First-principles data

With r2SCAN-L, we obtain for PdSn2 (space group Fm-3m) an atomic volume of 23.3 Å³/atom. In the lab, PdSn2 (I41/acd) shows a volume of 21.37 Å³/atom (diffraction).
With PBEsol, we obtain for FH2K2Rb (space group I4/mmm) an atomic volume of 21.7 Å³/atom.
Calculations on Co2Ni5Rh4 (space group P-1) with r2SCAN (remark: doubtful) yield an atomic volume of 12.0 Å³/atom.
Calculations on Al2CdSc (space group I4/mmm) with r2SCAN-L yield an atomic volume of 18.6 Å³/atom.
With LDA+U, we obtain for AsO8VY2 (space group I-4m2) an atomic volume of 12.8 Å³/atom.
Calculations on GaSn2Y2 (space group C2/m) with r2SCAN yield an atomic volume of 25.5 Å³/atom.
With PBEsol, we obtain for GaHfNi (space group P-62m) an atomic volume of 15.0 Å³/atom.
Calculations on Rb2NaHgF6 (space group I4/m) with r2SCAN yield an atomic volume of 16.9 Å³/atom.
Calculations on PtS4Se2Ti2 (space group Cm) with r2SCAN+D3(BJ) yield an atomic volume of 20.0 Å³/atom.
With PET-OMat-S+D3(BJ) (machine-learned potential), we obtain for MgVO3 (space group Cmcm) an atomic volume of 14.2 Å³/atom. Measurements on MgVO3 (Cmmm) find a volume of 13.88 Å³/atom (diffraction).
Calculations on Cu4Pb5Sn3 (space group P-43m) with PET-OMat-S (machine-learned potential) yield an atomic volume of 24.6 Å³/atom.
Calculations on PdW2 (space group P4/nmm) with GAM yield an atomic volume of 15.7 Å³/atom.
With PBEsol, we obtain for BaCuFSe (space group P4/nmm) an atomic volume of 19.6 Å³/atom.
Calculations on MgSeTe3Zn3 (space group Cm) with PBEsol yield an atomic volume of 27.7 Å³/atom.
Calculations on wurtzite beryllium selenide (space group P63mc) with MS2 yield an atomic volume of 17.0 Å³/atom.
Calculations on BrClO2Sc2 (space group Pmm2) with rVV10 yield an atomic volume of 19.6 Å³/atom.
Calculations on AuCuO2 (space group P21/m) with rev-vdW-DF2 yield an atomic volume of 13.3 Å³/atom.
Calculations on Bi5SbSe3Te6 (space group Cm) with PET-OMAD-S+D3(BJ) (machine-learned potential) yield an atomic volume of 29.7 Å³/atom.
With SG4, we obtain for TiRuPtSn (space group Imm2) an atomic volume of 15.6 Å³/atom.
With EAM (force field), we obtain for TaMo (space group C2/m) an atomic volume of 16.7 Å³/atom.
With r2SCAN, we obtain for tetragonal BaNi2P4 an atomic volume of 17.5 Å³/atom.
Calculations on Se4SnV (space group P-1) with r2SCAN+D3(BJ) yield an atomic volume of 23.2 Å³/atom.
Calculations on FeCuPd8Pt (space group Cm) with PBEsol yield an atomic volume of 14.1 Å³/atom.
With r2SCAN, we obtain for C2GeNb6Sn (space group Amm2) an atomic volume of 15.5 Å³/atom.